Simulation summary

Formula & Symmetry & Theory & V/N [Å³ per atom] & experiment \\
\hline
orthorhombic Mg2Cu & #70 & HSEsol & 17.8 & volume = 18.22 Å³/atom (diffraction) \\
alpha-cadmium phosphide & - & optB86b-vdW & 23.8 & Cd3P2 (Pn-3m): volume = 22.25 Å³/atom (diffraction) \\
rhombohedral NaInSe2 & #166 & HSE06 & 24.1 & volume = 23.79 Å³/atom (diffraction) \\
monoclinic Cs3Nb2AsSe11 & #9 & rev-vdW-DF2 & 31.1 & volume = 31.08 Å³/atom (diffraction) \\
PbFCl-type lanthanum oxychloride & - & LAK & 20.2 & volume = 19.47 Å³/atom (293 K, diffraction) \\
rhombohedral TlBiTe2 (thallium bismuth telluride) & #166 & HSE06+D3 & 32.9 & - \\
CsCl-type thallium iodide & - & vdW-DF-cx & 35.9 & volume = 36.99 Å³/atom (diffraction) \\
cubic USi3 (uranium trisilicide) & #221 & revPBE & 16.5 & volume = 16.36 Å³/atom (diffraction) \\
tetragonal CuAlTe2 (copper aluminum ditelluride) & #122 & B3LYP & 29.0 & - \\
ThSi2-type barium digermanide & - & r2SCAN+D4 & 27.9 & volume = 27.93 Å³/atom (diffraction) \\
monoclinic AsSeI & #14 & rev-vdW-DF2 & 29.1 & volume = 30.09 Å³/atom (diffraction) \\
hexagonal close-packed terbium & - & rev-vdW-DF2 & 31.0 & volume = 31.97 Å³/atom (diffraction) \\